First-principles data

According to PET-MAD-S 1.6 (machine-learned potential), Cu₃PSe₄ (copper selenophosphate) [P4̄3m, cubic] (remark: without LO-TO splitting) has a top optical phonon of 325 cm⁻¹.
According to PBEsol, PbZn3SSe3 [Pmm2] (remark: without LO-TO splitting) has a top optical phonon of 285 cm⁻¹.
According to PET-MAD-S 1.6 (machine-learned potential), Pb₅SnTe₆ [P3̄m1, trigonal] (remark: without LO-TO splitting) has a top optical phonon of 129 cm⁻¹.
According to PBEsol, Sc₄LiCu [Cmmm, orthorhombic] (remark: without LO-TO splitting) has a top optical phonon of 383 cm⁻¹.
At the HSE06 level, SrPt₂GaAl [I4̄m2, tetragonal] (remark: without LO-TO splitting) shows a top optical phonon of 271 cm⁻¹.
At the r2SCAN level, Ca2BiI [R-3m] (remark: without LO-TO splitting) shows a top optical phonon of 199 cm⁻¹.
At the r2SCAN level, Ir₃Zn [P6̄m2, hexagonal] (remark: without LO-TO splitting) shows a top optical phonon of 238 cm⁻¹.
According to optB88-vdW, HfTiAl2 [P4/mmm] (+4.5% shear strain between [001] and [110]) (remark: without LO-TO splitting) has a top optical phonon of 311 cm⁻¹.
At the PET-OMAD-S (machine-learned potential) level, Rh2Ni [Immm] (remark: without LO-TO splitting) shows a top optical phonon of 236 cm⁻¹.
According to PBEsol, V7Ru [Im-3m] (remark: without LO-TO splitting) has a top optical phonon of 300 cm⁻¹.
At the HSE06 level, Cs₂Al₂As₂S [C2/m, monoclinic] (under an applied pressure of 8 GPa) (remark: without LO-TO splitting) shows a top optical phonon of 502 cm⁻¹.
At the MACE-MPA-0+D3(BJ) (machine-learned potential) level, Ba2CN2BrI [Cm] (remark: without LO-TO splitting) shows a top optical phonon of 2022 cm⁻¹.
According to r2SCAN, Föppl-structure lithium peroxide (under +4.5% shear between [0001] and [112̄0]) (remark: without LO-TO splitting) has a top optical phonon of 837 cm⁻¹. In experiments on unstrained LiO (P63/mmc), the highest zone-centre phonon is 788 cm⁻¹ (powder, Raman).
According to LDA, BaTe₃ (barium tritelluride) [C2/m, monoclinic] (remark: without LO-TO splitting) has a top optical phonon of 129 cm⁻¹.
At the PBEsol level, Ti₃NbN₂ [Imm2, orthorhombic] (remark: without LO-TO splitting) shows a top optical phonon of 659 cm⁻¹.
At the BEEF-vdW level, L12 CrPt₃ ((001)-plane biaxial strain: -1.5%) (remark: without LO-TO splitting) shows a top optical phonon of 200 cm⁻¹.